{"formula": "Mg3ZnSe4", "sg": "P-43m", "xc": "Boltzmann equation in r2SCAN", "share of the lattice thermal conductivity that is tunnelling between modes at 300 K by the Boltzmann equation in r2SCAN [%]": 1.00, "ratio of the best direction's lattice thermal conductivity to the worst's at 300 K by the Boltzmann equation in r2SCAN": 1.00, "lattice thermal conductivity in its worst direction at 300 K by the Boltzmann equation in r2SCAN [W/(m K)]": 16.26, "mean width of the phonons, as a share of their frequency, in r2SCAN at 300 K [%]": 0.7, "mean lattice thermal conductivity at 300 K by the Boltzmann equation in r2SCAN [W/(m K)]": 16.26}
{"formula": "ZrS₃", "sg": "P2₁/m", "xc": "r2SCAN+D4", "formation energy [eV/atom]": -1.4, "experiment": "formation enthalpy = -1.606 eV/atom (powder, assessed value from Chemical Thermodynamics of Zirconium)"}
{"formula": "wurtzite-derived Zn₃MoN₄(230) slab", "xc": "r2SCAN+rVV10", "surface energy [J/m2]": 1.3}
{"formula": "hexagonal Y₂O₂S", "case": "temperature: 300", "xc": "r²SCAN", "lattice thermal conductivity in its best direction at 300 K by the Boltzmann equation in r2SCAN [W/(m K)]": 17.50, "mean lattice thermal conductivity with one isotope of each element at 300 K by the Boltzmann equation in r2SCAN [W/(m K)]": 15.90, "share of the heat-carrying phonons' scattering that is by four-phonon collisions at 300 K by the Boltzmann equation in r2SCAN [%]": 3.6, "free path beyond which half of the heat is carried at 300 K by the Boltzmann equation in r2SCAN [nm]": 56.9, "lattice thermal conductivity along a at 300 K by the Boltzmann equation in r2SCAN [W/(m K)]": 17.50, "lattice thermal conductivity along b at 300 K by the Boltzmann equation in r2SCAN [W/(m K)]": 17.50}
{"formula": "Nd2TiO5", "sg": "Pnma", "xc": "r2SCANh", "remark": "4f levels left out", "computed least direct gap [eV]": 4.97, "computed band gap with spin-orbit coupling [eV]": 4.85}
{"formula": "Cu₂SnSeS₂", "sg": "Cmc2₁", "xc": "HSE06", "formation energy [eV/atom]": -0.4}
{"formula": "ScTi3N4", "sg": "R-3m", "xc": "r2SCAN, quasi-harmonic to first order", "mean linear thermal expansion at 300 K by r2SCAN [10⁻⁶/K]": 7.3, "mean linear thermal expansion from 300 to 1000 K by r2SCAN [10⁻⁶/K]": 8.93, "mean Grüneisen parameter at 300 K by r2SCAN": 1.87, "thermal pressure coefficient at 300 K by r2SCAN [MPa/K]": 5.84}
{"formula": "TmRuZn", "sg": "Pnma", "xc": "linear response in r2SCAN", "electron-phonon coupling λ": 0.30}
{"formula": "Mg₆ZnMnO₈", "sg": "P4/mmm", "xc": "r2SCAN+U", "formation energy [eV/atom]": -2.7}
{"formula": "KMg2Al3Si2O10F2", "sg": "C2", "case": "(001) surface", "xc": "r²SCAN", "remark": "may be polar", "surface energy [J/m2]": 1.1}
{"formula": "TmCuO₂", "sg": "R-3m", "xc": "DD-r2SCANH", "remark": "4f levels left out", "excess of the least direct gap over the band gap by DD-r2SCANH [eV]": 0.08}
{"formula": "monoclinic Fe₄Al₁₃", "xc": "r2SCAN+DMFT at 600 K with a fixed double counting, paramagnetic, with an assumed rate for phonons", "remark": "with mostly assumed scattering", "resistivity at 600 K by DMFT [μΩ cm]": 234, "paramagnet's Seebeck coefficient at 600 K by DMFT [μV/K]": -18}